Computed values

| compound | space group | functional | result | observed |
|---|---|---|---|---|
| MAX-phase Ti2GaC | - | DFT-r2SCAN | shear modulus 119 GPa; Young modulus 283 GPa | - |
| TiZn2In | P4/mmm | PBEsol+DMFT at 600 K with a fixed double counting | relative DMFT spectral weight of the magnetic ions at the poorer gap edge (taken as 0 for no gap or a gap set by a wide band) 0.00 % | - |
| Sr2GaGeN | P2_1/m | G0W0@r2SCAN (with r2SCAN's spin-orbit coupling added) | calculated minimum direct band gap (G0W0+SOC) 1.36 eV; lowest direct bandgap relative to the fundamental bandgap (one-shot GW with spin-orbit interaction) 0.69 eV | - |
| Ba6Y2Ga4O15 | P2/c | G0W0 with spin-orbit coupling | calculated E_gap 5.99 eV | - |
| Zr3TaSi2(113) slab | Fmm2 | DFT-r2SCAN | surface energy γ 2.25 J/m2 | - |
| Sr4Bi2O | I4mm | r2SCAN+rVV10 | bulk modulus B0 39 GPa | - |
| lithium permanganate | P2_1/c | r2SCAN+rVV10 | cell volume per atom 11.6 A^3/atom | LiMnO4 (Cmcm): volume = 12.27 Å³/atom (diffraction) |
| Ba2NiH5 | I4mm | DFT-r2SCAN | maximum on-site magnetic moment 0.73 Bohr magnetons; magnetization 0.00 T; lowest energy among non-FM spin configurations, referenced to FM -43 meV per magnetic atom | - |
| Fe3Ir2 | C2/m | DFT-r2SCAN | ΔHf -0.09 eV/atom | - |
| OsGa2 | Fddd | DFT-HSE06 | calculated direct band gap 1.58 eV; calculated SOC-corrected band gap 1.21 eV | - |
| SrAlSiN3 | Cc | DFT-r2SCAN | shear modulus 102 GPa; Young modulus 255 GPa | - |
| Ti4TaB6 | Cmmm | DFT-r2SCAN | bulk modulus B0 240 GPa | - |